Calculated properties

When monoclinic IrPt [C2/m, #12] (at p = 2 GPa) is calculated with DFT-PBE, the density of states within about 0.2 eV of the Fermi level is 1.293 states/eV per atom and the mean Fermi velocity is 3.876 10⁵ m/s.
When a nanosheet of C (uniaxial ΔL/L0 = +0.5% along the in-plane direction orthogonal to a shortest lattice vector) is calculated with DFT-HSE06, the computed band gap is 0.0 eV.
We ran DFT-PBEsol on InAl3O6 [R3] and found that its electron effective mass is 0.36 electron masses.
When monoclinic PtRhCo2 [P2/m, #10] is calculated with MACE-MPA-0 (machine-learned potential), the lowest optical phonon at the zone centre (negative if imaginary) is -104.3 cm⁻¹.
When orthorhombic MoTi3V2N6 [Pmm2, #25] is calculated with DFT-PBEsol, the density of states within about 0.4 eV of the Fermi level is 0.597 states/eV per atom.
We ran DFT-r2SCAN on a sheet of WAsBr (+1% biaxial strain in its plane) (remark: doubtful) and found that its ionization energy is 6.0 eV.
We ran SevenNet-l3i5 (machine-learned potential) on WZ InP (uniaxial strain ∥ [1-100]: -1.6%) (remark: without LO-TO splitting) and found that its highest zone-center phonon is 334 cm⁻¹. When unstrained InP (zincblende, F-43m) is measured, the highest zone-centre phonon is 308.2 cm⁻¹ (4.2 K, quoted from earlier work).
When beta-Si3N4 [P6_3/m, #176] (uniaxial strain ∥ [1-100]: +2%) is calculated with HSE06@PBE, the computed smallest direct gap is 5.994 eV. Measurements on unstrained Si3N4 (Fd-3m) find a band gap of 4.85 eV (powder, soft X-ray emission and absorption).
We ran BLYP on wurtzite SiC (shear strain of +0.75% between the [1-100] and [0001] directions) and found that its hole mass (harmonic mean over directions) is 0.659 m_e, its energy relative to the unstrained cell is 0.295 meV/atom and its shear stress is 1.138 GPa. As measured, unstrained SiC (phase not stated) has a hole mass of 1 m_e (mean value).
We ran RPBE+D3 on SnGeSi2O8 [Cmmm] (+0.8% biaxial strain in the (001) plane) and found that its electron effective mass is 0.28 electron masses.
When monoclinic GeSi2N4 [Pm, #6] is calculated with GFN1-xTB (tight binding), the volume is 12 Å³ per atom.
We ran DFT-PBE on monoclinic HfZrCN [Pm, #6] and found that its density of states within about 0.4 eV of the Fermi level is 0.236 states/eV per atom.
When tetragonal Ta3NbO10 [P4mm, #99] is calculated with DFT-PBEsol, the lattice constant a is 5.245 Å, the lattice constant c is 9.591 Å, the density is 5.007 g/cm³ and the mean distance to the nearest neighbour is 1.906 Å.
We ran DFT-PBE on trigonal SnPtS4 [P3m1, #156] (uniaxial strain ∥ [11-20]: -1.6%) (remark: doubtful: the k-points may have missed a band edge, or a crossing of bands) and found that its computed smallest direct gap is 1.465 eV.
We ran PBEsol0 on Ge-I and found that its computed smallest direct gap is 0.716 eV.
We ran DFT (LDA) on tetragonal BaAl4 [I4/mmm, #139] (+4.5% biaxial strain in (001), no Poisson relaxation) and found that its lowest optical phonon at the zone centre (negative if imaginary) is 64.84 cm⁻¹.
We ran CHGNet 0.3.0 (machine-learned potential) on trigonal Te [P3121] (+1% biaxial strain in the (0001) plane) (remark: doubtful: it relaxed to a cell whose proportions differ from the given one's by over 8%; without LO-TO splitting) and found that its highest zone-center phonon is 137 cm⁻¹. As measured, unstrained Te (trigonal, P3121) has a highest zone-centre phonon of 140 cm⁻¹ (300 K, Raman scattering).
We ran DFT-PBE on orthorhombic MnCo7 [Cmm2, #35] and found that its density is 8.758 g/cm³, its mean distance to the nearest neighbour is 2.467 Å, its lattice constant a is 4.970 Å, its lattice constant b is 8.211 Å, its lattice constant c is 4.343 Å and its mean distance from the Mn site to its 12 nearest neighbours is 2.513 Å.
We ran DFT-PBE on Li3MnGe4 [P-1] and found that its largest spin moment on one atom is 3.070 μB.
When trigonal MgZnO2 [P3m1, #156] (at p = 16 GPa) is calculated with HSE06@PBE, the computed band gap is 3.4 eV. Experimentally, MgZnO2 (alloy, P63mc) has a band gap of 4.5 eV (film).
When rhombohedral Zr4NbN5 [R-3m, #166] is calculated with DFT-PBEsol, the density of states within about 0.2 eV of the Fermi level is 0.362 states/eV per atom.
We ran DFT-PBEsol on trigonal LaYO3 [P-3m1, #164] (remark: without LO-TO splitting) and found that its highest zone-center phonon is 544 cm⁻¹.
When monoclinic AlW2Mo3 [Pm, #6] (+1% (100) biaxial strain) is calculated with DFT (LDA), the density of states within about 0.2 eV of the Fermi level is 0.581 states/eV per atom.
We ran DFT-r2SCAN on orthorhombic YSc2In2N5 [Imm2, #44] (+2% biaxial strain in (001), no Poisson relaxation) and found that its mean distance to the nearest neighbour is 2.310 Å, its shortest distance from Sc to its first shell of neighbours is 2.287 Å and its longest distance from Sc to its first shell of neighbours is 2.388 Å.